First-principles data

At the r2SCAN meta-GGA level, Ru3Cu4Al3 (Pm) (at 2.5 GPa) shows a lattice constant a of 4.891 Å, a lattice constant b of 4.126 Å, a lattice constant c of 6.471 Å, a density of 8.363 g/cm³, a mean distance to the nearest neighbour of 2.479 Å and a shortest distance from Cu to its first shell of neighbours of 2.433 Å.
At the DFT (PBEsol) level, YGa4N5 (R-3m, No. 166) (remark: doubtful: it includes the strain energy of another functional's geometry) shows a formation energy of -0.63 eV per atom.
According to PET-OMat-S (machine-learned potential), ordered RuGe0.25Si0.75 (R3, No. 146) (+1.2% [0001] uniaxial strain) has a volume of 13.7 Å³ per atom.
At the DFT (PBE) level, spinel CdIn2O4 (Fd-3m) (+2.25% biaxial strain in the (110) plane, other dimensions held) (remark: doubtful) shows a hole mass (harmonic mean over directions) of 1.774 m_e.
At the DFT (PBEsol) level, TiTaN2 (P4/mmm, No. 123) shows a density of states within about 0.2 eV of the Fermi level of 0.446 states/eV per atom.
At the MACE-MPA-0 (machine-learned potential) level, zinc-blende GaAs (F-43m) (+1% biaxial strain in the (110) plane) shows a lowest optical phonon at the zone centre (negative if imaginary) of 241.2 cm⁻¹.
At the DFT (PBE) level, ErNbInC (P63mc, No. 186) shows a density of 8.684 g/cm³, a mean distance to the nearest neighbour of 2.482 Å, a lattice constant a of 3.321 Å, a lattice constant c of 15.50 Å and a mean distance from the Er site to its 3 nearest neighbours of 2.434 Å.
According to PBE0, Ga4TeSe2S (P3m1, No. 156) has a calculated band gap of 1.91 eV.
At the PET-OMAD-S (machine-learned potential) level, InGaAl2Sb4 (Pmm2, No. 25) (at 3 GPa) shows a volume of 28.6 Å³ per atom.
According to GFN1-xTB (tight binding), WMo3S8 (Pmm2) (-3% biaxial strain in the (010) plane) (remark: doubtful: it relaxed to a cell whose proportions differ from the given one's by over 8%) has an energy relative to the unstrained cell of 20.86 meV/atom and a mean in-plane stress, positive in tension of -6.675 GPa.
According to DFT (PBE), Ta2O5 (Pmm2) (-1.5% uniaxial strain along [100]) has a volume of 12.6 Å³ per atom. Measurements on unstrained Ta2O5 (Pmmm) find a volume of 12.73 Å³/atom (diffraction).
According to DFT (PBE), Lu2CrGa8 (P4/mmm, No. 123) has a lattice constant a of 4.216 Å and a lattice constant c of 11.32 Å.
According to DFT (PBEsol), ordered In1.5Ga0.5O3 (R3, No. 146) ((11-20) plane strained biaxially by -1.2%) has a calculated band gap of 1.41 eV.
According to MACE-MPA-0 (machine-learned potential), RbLaIrO4 (I4mm, No. 107) ((100) plane strained biaxially by +2%) has an energy relative to the unstrained cell of 7.772 meV/atom and a mean in-plane stress, positive in tension of 4.081 GPa.
According to SevenNet-l3i5 (machine-learned potential), Ga6AlP2As5 (Cm) has a formation energy of -0.39 eV per atom.
According to MACE-MPA-0 (machine-learned potential), tetragonal lanthanum oxide fluoride (P4/nmm, No. 129) has a volume of 16.4 Å³ per atom. In experiments on LaOF (P4/nmm), the volume is 16.32 Å³/atom (diffraction).
According to HSE06+D3(BJ), KNbO3 (potassium niobium oxide) (R-3, No. 148) has a calculated band gap of 5.49 eV.
At the DFT-LDA level, perovskite SrVO3 shows a calculated band gap of 0.00 eV.
At the MEAM (force field) level, MnFe2Co4Ni5 (Pmm2, No. 25) (remark: without LO-TO splitting) shows a highest zone-center phonon frequency of 296 cm⁻¹.
According to GFN1-xTB (tight binding), InGa2N3 (I-4m2, No. 119) ((001) plane strained biaxially by -1%) has an energy relative to the unstrained cell of 1.092 meV/atom and a mean in-plane stress, positive in tension of -1.275 GPa.
According to DFT (PBE), LuTaO4 (lutetium orthotantalate) (P-4m2, No. 115) (at 4 GPa) has a volume of 11.1 Å³ per atom. In the lab, LuTaO4 (P2/c) at ambient pressure shows a volume of 11.92 Å³/atom (diffraction).
According to r2SCAN+D3(BJ), In2Ga3AlP6 (Cm) (at 9 GPa) (remark: doubtful: the average over energy may be far from the value at the Fermi level itself, and can even change the other way) has a density of states within about 0.4 eV of the Fermi level of 0.238 states/eV per atom.
At the WC level, MnFe7 (Cmmm, No. 65) ((010) plane strained biaxially by -0.5%) shows a net magnetic moment of 1.98 μB per atom.
At the rev-vdW-DF2 level, AlBN2 (Pmm2, No. 25) shows a volume of 10.8 Å³ per atom.
According to DFT (PBEsol), FePt4Co3 (P-4m2) (-0.75% biaxial strain in the (001) plane) has a net magnetic moment of 1.14 μB per atom.
According to DFT (PBE), BaTaO3 (Pm-3m, No. 221) has a density of states within about 0.2 eV of the Fermi level of 0.232 states/eV per atom.
At the DFT-LDA level, Ta4RuAl11 (C222, No. 21) shows a density of 7.662 g/cm³, a mean distance to the nearest neighbour of 2.678 Å, a lattice constant a of 5.371 Å, a lattice constant b of 8.388 Å, a lattice constant c of 10.79 Å and a mean distance from the Ru site to its 12 nearest neighbours of 2.776 Å.
At the DFT (PBEsol) level, CaPbSn2O6 (P4/mmm, No. 123) (at 15 GPa) shows a lattice constant a of 3.944 Å, a lattice constant c of 7.890 Å, a density of 7.858 g/cm³, a mean distance to the nearest neighbour of 2.127 Å, a shortest distance from Ca to its first shell of neighbours of 2.735 Å and a longest distance from Ca to its first shell of neighbours of 2.789 Å.
According to DFT-LDA, ordered MoSe1.5Te0.5 (P3m1, No. 156) ((0001) plane strained biaxially by -0.8%) has a hole mass (harmonic mean over directions) of 1.383 m_e.
According to DFT (PBEsol), Re3MoO12 (P4mm) (on the lattice of W3MoO12) has a mean distance to the nearest neighbour of 1.846 Å and a mean distance from the Re site to its 5 nearest neighbours of 1.870 Å.
At the PBE+D3(BJ) level, ZrSnS3Se (P3m1, No. 156) shows a lattice constant a of 3.673 Å, a lattice constant c of 11.75 Å, a density of 4.657 g/cm³, a mean distance to the nearest neighbour of 2.587 Å, a shortest distance from Se to its first shell of neighbours of 2.689 Å and a longest distance from Se to its first shell of neighbours of 2.689 Å.
At the r2SCAN+rVV10 level, Sc2Ge2Te5 (P-3m1, No. 164) ((11-20) plane strained biaxially by -1%) (remark: doubtful) shows a hole mass (harmonic mean over directions) of 0.495 m_e.